Simulation summary

Formula  Space group  System  Theory  Remark  Result  lab value
monoclinic Fe3Co2PdNi6  Pm, no. 6  -  GGA-PBEsol  -  magnetic moment 1.25 μB/atom  -
orthorhombic RuCo2PtRh2Al6  Pmm2, no. 25  -  BLYP  doubtful: it includes the strain energy of another functional's geometry  formation energy -0.81 eV/atom  -
rhombohedral CsIrS2  R3m, no. 160  -  MVS  -  hole mass (harmonic mean over directions) 1.085 m_e  -
PtPd2Mg  P4/mmm  -  PET-MAD-S 1.6 (machine-learned potential)  -  volume 15.2 Å³/atom  -
rhombohedral CaCrF6  R-3m, no. 166  constrained to the SrCrF6 lattice  r2SCAN meta-GGA  -  density of states within about 0.2 eV of the Fermi level 0.579 states/eV per atom; spin polarisation near the Fermi level 100 %; largest spin moment on one atom 2.045 μB  -
orthorhombic Ag2AsOF5  Imm2, no. 44  -  r2SCAN meta-GGA  -  electron effective mass 0.53 m_e  -
orthorhombic CN  Pnnm, no. 58  pressurized to 16 GPa  HSE06 hybrid DFT  -  lattice constant a 3.865 Å; lattice constant b 5.160 Å; lattice constant c 2.336 Å; density 3.710 g/cm³; mean distance to the nearest neighbour 1.411 Å; shortest distance from N to its first shell of neighbours 1.411 Å  CN (Pnnm): a = 3.935 Å (single crystal, synchrotron single-crystal XRD, on the paper's own axes)
ScMoFe  Imma  -  optPBE-vdW  -  magnetic moment 0.23 μB/atom  -
trigonal ZrNbC  P-3m1, no. 164  pressurized to 10 GPa  MN12-SX  -  theoretical band gap 0.00 eV  -
NaLiPb2S3  Cm  -  HSE12s+SOC  -  electron effective mass 0.39 m_e  -
tetragonal ZrNi2As2  I4/mmm, no. 139  -  PBEsol+DMFT  -  largest lasting moment of a d shell in the paramagnet 0.043 μB; largest instantaneous moment of a d shell 0.964 μB; mass enhancement of the quasiparticles 1.153  -
orthorhombic Sc2S2Se  Immm, no. 71  +1.5% [001]/[100] shear strain  GLLB-SC  -  theoretical smallest direct gap 3.034 eV  -
CuAu-type CuInS2  -  +1% strain applied along the [110] axis  HSE06 hybrid DFT  -  volume 21.5 Å³/atom  unstrained CuInS2 (I-42d): volume 21.20 Å³/atom (diffraction)
monoclinic ordered Hf0.625Zr0.375N  P2/m, no. 10  -2.25% (001) biaxial strain, out-of-plane dimension fixed  GGA-PBEsol  -  density of states within about 0.4 eV of the Fermi level 0.269 states/eV per atom; energy relative to the unstrained cell 25.54 meV/atom; mean in-plane stress, positive in tension -16.33 GPa  -
tetragonal Pb2MgSi2O7  P-421m, no. 113  -  SevenNet-0 (machine-learned potential)  -  volume 14.8 Å³/atom  -
orthorhombic V6CrMn  Cmmm, no. 65  -  OFR2  -  density of states within about 0.2 eV of the Fermi level 1.144 states/eV per atom  -
monoclinic ordered MoSe0.5Te0.25S1.25  Cm, no. 8  constrained to the Zr4Se2TeS5 lattice  r2SCAN+SOC  -  density of states within about 0.4 eV of the Fermi level 0.654 states/eV per atom  -
rhombohedral SrAl2HfO6  R32, no. 155  -  DFT-LDA  doubtful  hole mass (harmonic mean over directions) 1.053 m_e  -
tetragonal ordered LaAs2O4Br0.5Cl0.5  I4/mmm, no. 139  -  r2SCAN meta-GGA  -  volume 15.3 Å³/atom  -
tetragonal CdTeMoO6  P-421m, no. 113  +3% strain applied along the [110] axis  rVV10  -  theoretical smallest direct gap 3.097 eV  unstrained CdTeMoO6 (tetragonal, P-421m): band gap 3.59 eV
monoclinic C6H4N2Se  P21/c, no. 14  -  rVV10  doubtful  hole mass (harmonic mean over directions) 3.438 m_e  -
monoclinic W3Ta2NbAl2  Pm, no. 6  -  HSE06 hybrid DFT  -  formation energy -0.14 eV/atom  -
tetragonal V5CrRu4  P4/mmm, no. 123  -  rev-vdW-DF2  -  volume 13.1 Å³/atom  -
In4GaAlP6  Cm  -  r2SCAN meta-GGA  -  density 4.310 g/cm³; mean distance to the nearest neighbour 2.468 Å; lattice constant a 17.79 Å; lattice constant b 4.063 Å; lattice constant c 8.125 Å; β of the conventional cell 103.2 °  -